First-principles data

CrNb2Te4 (C2/m, #12)
functional: r²SCAN
volume per atom: 24 A^3/atom

BaAgInF6 (P312, #149)
functional: r²SCAN
volume per atom: 18 A^3/atom

La6GeSb2 (Amm2, #38)
functional: r2SCAN+rVV10
volume per atom: 32 A^3/atom

CaRh6Si3As (P-6m2, #187)
functional: r²SCAN
volume per atom: 15 A^3/atom

Li7AsN4 (P42/nmc, #137)
functional: r²SCAN
volume per atom: 9 A^3/atom

Sr3Cu3Zn8 (Immm)
functional: r²SCAN
volume per atom: 20 A^3/atom

CsCdGaF6 (Imma, #74)
functional: r²SCAN
volume per atom: 17 A^3/atom

RbNa2AcI6 (R3, #146)
functional: r2SCAN+rVV10
volume per atom: 44 A^3/atom

Rb2Li2P2Se6 (C2/m, #12)
functional: r2SCAN+rVV10
volume per atom: 29 A^3/atom

Rb2TlPuO6 (I4/mmm)
functional: r²SCAN
volume per atom: 17 A^3/atom

KMgCo2Cl8 (P-1, #2)
functional: r2SCAN+U+rVV10
volume per atom: 24 A^3/atom

Cs2AgNbO4 (I-4)
functional: r²SCAN
volume per atom: 21 A^3/atom

Nb6VRu5 (Cmmm, #65)
functional: r²SCAN
volume per atom: 16 A^3/atom

LaIr2Al2 (I4/mmm)
functional: r²SCAN
volume per atom: 19 A^3/atom

Ba6AuIn (R-3)
functional: r²SCAN
volume per atom: 58 A^3/atom

Sc3MgZn (Cmcm, #63)
functional: r²SCAN
volume per atom: 22 A^3/atom

MgTiAu4 (P4/mmm, #123)
functional: r²SCAN
volume per atom: 17 A^3/atom

LaNi5Al7 (Imm2, #44)
functional: r²SCAN
volume per atom: 14 A^3/atom

SrNi2Cu4 (I4/mmm, #139)
functional: r²SCAN
volume per atom: 14 A^3/atom

NiV2S6 (C2/m, #12)
functional: r2SCAN+rVV10
volume per atom: 17 A^3/atom

Sc3ZrAu4 (R-3m, #166)
functional: r²SCAN
volume per atom: 20 A^3/atom

LiY2Ti2O5S2 (Immm, #71)
functional: r²SCAN
volume per atom: 14 A^3/atom
measured: volume = 13.95 Å³/atom (diffraction)

C6H6N2O8U (Pc, #7)
functional: r2SCAN+rVV10
volume per atom: 10 A^3/atom

YAg2SbSe4 (P2/m)
functional: r²SCAN
volume per atom: 24 A^3/atom

La2Np2O7 (Fd-3m)
functional: r²SCAN
volume per atom: 16 A^3/atom

La3Rh2Cu2Ge4 (Immm, #71)
functional: r²SCAN
volume per atom: 20 A^3/atom

Ag2Zn2Al3 (C2/m)
functional: r²SCAN
volume per atom: 16 A^3/atom

YNi3ZnB (P6/mmm, #191)
functional: r²SCAN
volume per atom: 13 A^3/atom

CsMnAcBr6 (P-31c, #163)
functional: r2SCAN+U+rVV10
volume per atom: 41 A^3/atom

NaTlCeS3 (P21/m, #11)
functional: r2SCAN+rVV10
volume per atom: 25 A^3/atom

MnGeSe3 (P21/m, #11)
functional: r2SCAN+rVV10
volume per atom: 22 A^3/atom

BaPd2BiAs (P21/m, #11)
functional: r²SCAN
volume per atom: 24 A^3/atom